Calculated properties

HSE06 predicts that Te-site I (site 2 of 4) in a sheet of TaMoTe4 (1 out of 24) (remark: doubtful: it includes the strain energy of another functional's geometry) has a substitutional energy of 0.03 eV.

LDA gives Mn-site Sn (next to 8 Mn) in D03 trimanganese silicide (1 out of 24) (remark: doubtful) a substitutional energy of 2.44 eV.

PBEsol gives the (010) surface plane of AgTl2CrCl6 (C2/m) (13.8 Å thick film) a calculated band gap Eg of 0.99 eV.

PBEsol gives the (11-20) surface plane of CrMo2CN2 (P-6m2) (4.2 Å thick film) an electron work function of 4.24 eV.

PBEsol gives the (11-20) surface plane of Ti2TaNbC3 (R3m) (7.7 Å thick film) a density of states within about 0.2 eV of the Fermi energy of 0.577 states/eV per atom.

HSE12s predicts that A15 Ta3Au (Pm-3n) has a density of states within about 0.4 eV of the Fermi energy of 0.923 states/eV per atom.

WC gives a neutral Bi vacancy in SrBi2O6 (P-31m) (27-atom cell, from the pure elements) (remark: doubtful: it includes the strain energy of another functional's geometry) a formation enthalpy of 7.56 eV.

r²SCAN gives the (010) surface plane of ordered W0.5Mo0.5Si0.5Ge1.5 (Cm) (4.9 Å thick film) an electron work function of 4.78 eV.

PBEsol+D3(BJ) predicts that BeNaAgSnSe4 (I-4) (remark: doubtful: it includes the strain energy of another functional's geometry) has a mixing energy relative to BeAg2SnSe4 and BeNa2SnSe4 in the I-42m structure of 2.849 meV per atom.

TM gives As-site Se (site 7 of 7) in InGa5AlAs7 (Cm) (1 out of 21) (remark: doubtful: it includes the strain energy of another functional's geometry) a substitutional energy of 0.56 eV.

r²SCAN gives a neutral O interstitial in Sr4HfCoO8 (Cmmm) (periodic cell with 28 atoms) a maximum atomic displacement in the host lattice of 0.369 angstrom.

EV93 gives GaAlBN3 (Cmc2_1) a calculated largest spacing between adjacent energy levels near the Fermi level of 3.866 eV and a calculated energy of the lowest unoccupied state relative to the highest occupied state of 3.866 eV.

r2SCAN+SOC predicts that the (010) surface plane of ordered Sc0.5Ga0.25Al0.25N (C2/m) (4.6 Å thick film) has an ionization energy of 3.96 eV.

TASK gives O-site As (5-fold site) in palmierite-type barium orthovanadate (1 out of 16) a total magnetic moment per cell of 1 μB and a largest local magnetic moment (spin contribution) of 0.416 μB.

r2SCAN+D4 gives In6NP5 (P3m1) a calculated energy of the lowest unoccupied state relative to the highest occupied state of 0.000 eV.

rMS-RPBEl predicts that a neutral Mo-on-Ta antisite (site 1 of 2) in Ta4Mo3 (R-3m) (28-atom cell, Mo-rich) (remark: doubtful: it includes the strain energy of another functional's geometry) has a formation enthalpy of -0.46 eV.

HSE06 gives the (100) surface plane of SrNbNO2 (I4cm) (11.1 Å thick film) a calculated minimum direct band gap of 3.146 eV. When bulk SrNbNO2 (perovskite, I4/mcm) is measured, the band gap is 1.8 eV (powder, UV-vis diffuse reflectance spectroscopy).

PBEsol gives a (100) film of ZrTiAg (about 9 Å thick, with Cu for the outermost Ag) a magnetization M of 0.16 Bohr magnetons per atom.

r2SCANh predicts that Cs2AuH5 (I4mm) has a calculated energy of the lowest unoccupied state relative to the highest occupied state of 2.195 eV.

r²SCAN gives the (010) surface plane of Sr2PbSnO6 (P2_1/c) (5.9 Å thick film) an ionization energy of 5.50 eV.

BEEF-vdW predicts that RbLi2AcBi2 (P-3m1) has a harmonic average of the effective mass of holes over crystal directions of 0.195 m_0.

PBEsol predicts that Te-site P (next to 5 La and 1 Te) in La3NTe3 (C2/m) (doped with 8.33% phosphorus) has a total magnetic moment per cell of 1 μB and a largest local magnetic moment (spin contribution) of 0.316 μB.

r²SCAN gives the (0001) surface plane of rhombohedral samarium oxyfluoride (12.8 Å thick film) a spin polarisation of the electronic states near the Fermi level of 100 % and a largest local magnetic moment (spin contribution) of 4.967 μB.

MACE-MPA-0 (machine-learned potential) predicts that the (100) surface plane of MgPtGa3 (I4mm) (3.8 Å thick film) has a surface formation energy of 0.73 J m-2.